DFT results

* PbOS in P4/nmm: PBE+D3(BJ) (remark: without LO-TO splitting) top zone-centre optical mode 494 cm^-1
* BaCaTi2O6 in P4mm: rigid-ion Morse (force field) (remark: doubtful: it relaxed to a cell whose proportions differ from the given one's by over 8%; without LO-TO splitting) top zone-centre optical mode 747 cm^-1
* HfSe3, sheet, on the lattice of HfTe3: MACE-MPA-0 (machine-learned potential) (remark: without LO-TO splitting) top zone-centre optical mode 261 cm^-1
* AgIn2Sn in Cmmm: PET-OMat-S (machine-learned potential) (remark: doubtful: it relaxed to a cell whose proportions differ from the given one's by over 8%; without LO-TO splitting) top zone-centre optical mode 121 cm^-1
* Li3Cd in Fm-3m: LDA (remark: without LO-TO splitting) top zone-centre optical mode 368 cm^-1
* molybdenum diselenide, sheet: PBEsol (remark: without LO-TO splitting) top zone-centre optical mode 355 cm^-1
* GaHO2, sheet: r2SCAN+D3(BJ) (remark: without LO-TO splitting) top zone-centre optical mode 2211 cm^-1
* BaTiO3 in Amm2, -1.5% biaxial strain in the (010) plane: PBE (remark: without LO-TO splitting) top zone-centre optical mode 537 cm^-1; vs observed: unstrained BaTiO3 (Amm2): highest zone-centre phonon = 532 cm⁻¹ (Raman scattering)
* MoSSe in P6_3mc, biaxially strained by +1.6% in the (0001) plane: rev-vdW-DF2 (remark: without LO-TO splitting) top zone-centre optical mode 421 cm^-1; vs observed: MoSSe (P3m1): highest zone-centre phonon = 442 cm⁻¹ (film, 1 layer, 10 K, Raman)
* Au2HgInSn in P-6m2: MACE-MPA-0 (machine-learned potential) (remark: without LO-TO splitting) top zone-centre optical mode 123 cm^-1
* NbInS2 in P-6m2: PBE (remark: without LO-TO splitting) top zone-centre optical mode 419 cm^-1
* rubidium chloride in Pm-3m, biaxially strained by +1% in the (110) plane: PBEsol (remark: without LO-TO splitting) top zone-centre optical mode 104 cm^-1; vs observed: RbCl (Fm-3m): highest zone-centre phonon = 118 cm⁻¹ (film, far-infrared transmission)
* ScSi2TaO8 in I-4m2: MACE-MPA-0 (machine-learned potential) (remark: without LO-TO splitting) top zone-centre optical mode 998 cm^-1
* ScGaSb2 in P3m1: LDA (remark: without LO-TO splitting) top zone-centre optical mode 237 cm^-1
* delta1-molybdenum mononitride: MACE-MPA-0 (machine-learned potential) (remark: without LO-TO splitting) top zone-centre optical mode 520 cm^-1
* Ag6Al5GaO12 in P-31m: MACE-MPA-0 (machine-learned potential) (remark: without LO-TO splitting) top zone-centre optical mode 670 cm^-1
* MnFe in P4/mmm: PBE (remark: doubtful; without LO-TO splitting) top zone-centre optical mode 169 cm^-1
* Ba2YNbO6 in Fm-3m, +0.5% biaxial strain in the (111) plane: PET-MAD-S 1.6+D3(BJ) (machine-learned potential) (remark: without LO-TO splitting) top zone-centre optical mode 789 cm^-1; vs observed: unstrained Ba2YNbO6 (Fm-3m): highest zone-centre phonon = 806 cm⁻¹ (powder, Raman)
* BeSc2P2S in P-6m2: PBE (remark: without LO-TO splitting) top zone-centre optical mode 907 cm^-1
* tetragonal stannous fluoride, biaxially strained by +2% in the (001) plane: PBEsol (remark: without LO-TO splitting) top zone-centre optical mode 412 cm^-1
* alpha-gallium nitride, biaxially strained by -3% in the (11-20) plane: Stillinger-Weber (force field) (remark: without LO-TO splitting) top zone-centre optical mode 895 cm^-1; vs observed: unstrained GaN (P63mc): highest zone-centre phonon = 692 cm⁻¹ (300 K, inelastic x-ray scattering)
* BAl2N3 in P3m1: r2SCAN (remark: without LO-TO splitting) top zone-centre optical mode 1095 cm^-1
* PdAu in R-3m, biaxially strained by +1.6% in the (0001) plane: EAM (force field) (remark: without LO-TO splitting) top zone-centre optical mode 171 cm^-1
* In3Ga2AlSb6 in P3m1: PET-OMat-S+D3(BJ) (machine-learned potential) (remark: without LO-TO splitting) top zone-centre optical mode 309 cm^-1